Computed values

Task: estimate the DFT (PBEsol) result for hexagonal AuBa$_{2}$KSb$_{2}$ in P-6m2.
Answer: density of states within about 0.4 eV of the Fermi level 0.499 states/eV per atom

Q: What does DFT (PBEsol) give for rhombohedral Fe$_{3}$Y in R-3m?
A: The density of states within about 0.4 eV of the Fermi level is 1.048 states/eV per atom, the spin polarisation near the Fermi level is -12.29 % and the largest spin moment on one atom is 1.947 μB.
Measurements on it find an ordered moment of 1.77 μB (polycrystal, for Fe, 2 K, mean over Fe sites).

Task: estimate the r2SCAN meta-GGA result for Ta3Tl2S6 in R32.
Answer: density of states within about 0.4 eV of the Fermi level 0.264 states/eV per atom

Task: estimate the r2SCAN meta-GGA result for trigonal Hf$_{2}$NbTe$_{6}$ in P-31c.
Answer: density of states within about 0.4 eV of the Fermi level 0.512 states/eV per atom

Q: What does DFT (PBEsol) give for trigonal Bi$_{2}$P$_{2}$ScTi$_{3}$ in P3m1 (P3m1 configuration, 26% heteroatomic pairs) (remark: doubtful: a label or description may not fit the structure that was computed)?
A: The density of states within about 0.4 eV of the Fermi level is 0.629 states/eV per atom and the energy relative to the P3m1 order with 24% unlike pairs is -0.546 meV/atom.

Task: estimate the r2SCAN meta-GGA result for orthorhombic Hf$_{2}$O$_{8}$TiV in Pmm2.
Answer: density of states within about 0.4 eV of the Fermi level 0.132 states/eV per atom, spin polarisation near the Fermi level 99.16 % and largest spin moment on one atom 1.033 μB

Q: What does LDA (VWN) give for cubic Ge$_{3}$Pu in Pm-3m (remark: not the ground state)?
A: The density of states within about 0.4 eV of the Fermi level is 1.391 states/eV per atom and the largest spin moment on one atom is 4.677 μB.

Task: estimate the DFT (PBEsol) result for monoclinic Te$_{3}$Y$_{8}$ in C2/m (+2% (100) biaxial strain).
Answer: density of states within about 0.4 eV of the Fermi level 1.103 states/eV per atom, energy relative to the unstrained cell 6.976 meV/atom and mean in-plane stress, positive in tension 1.900 GPa

Q: What does AM05 give for SbNi8CuSn2 in P3m1?
A: The density of states within about 0.4 eV of the Fermi level is 0.728 states/eV per atom.

Task: estimate the rev-vdW-DF2 result for monoclinic C$_{3}$Nb$_{5}$TaTe$_{6}$ in Cm.
Answer: density of states within about 0.4 eV of the Fermi level 0.350 states/eV per atom

Task: estimate the DFT (PBEsol) result for V5B6 in Cmmm (+2.4% biaxial strain in the (001) plane).
Answer: density of states within about 0.4 eV of the Fermi level 0.393 states/eV per atom, energy relative to the unstrained cell 19.39 meV/atom and mean in-plane stress, positive in tension 14.68 GPa

Task: estimate the r2SCAN meta-GGA result for cubic Cu$_{16}$Rh$_{4}$Ta$_{3}$Ti in P-43m (at 8 GPa).
Answer: density of states within about 0.4 eV of the Fermi level 0.434 states/eV per atom